Simulation summary

CuFeC in P-3m1 by r²SCAN -> volumetric mass density 6.49 g/cm3, decomposition energy (negative if stable) 117 meV/atom, cohesive energy 5.27 eV per atom, total density of states (TDOS) at EF 0.39 per eV per atom
lithium manganese dioxide (LiMnO2) in I-42d, (1 0 1)-oriented surface by r²SCAN -> IP 3.4 eV
Ni3NbO6 in P-3m1 by r²SCAN+U -> heat of formation -1.5 eV per atom
IrZrYO6 in P21/c by r²SCAN -> heat of formation -2.6 eV per atom
Ti5W in C2/m by LDA -> net spin moment 0.0 μB/atom
CoTa3B4 in Pnma by r²SCAN -> net spin moment 0.0 μB/atom
cubic strontium difluoride in Fm-3m by r²SCAN -> shear elastic modulus 36 GPa, Young's modulus of elasticity 92 GPa [measured: shear modulus = 35 GPa (298 K, ultrasonic pulse superposition), Young's modulus = 88 GPa (298 K)]
Mn2Ti4N in Fd-3m by r²SCAN -> volumetric mass density 5.52 g/cm3, decomposition energy (negative if stable) 34 meV/atom, cohesive energy 4.94 eV per atom, total density of states (TDOS) at EF 0.63 per eV per atom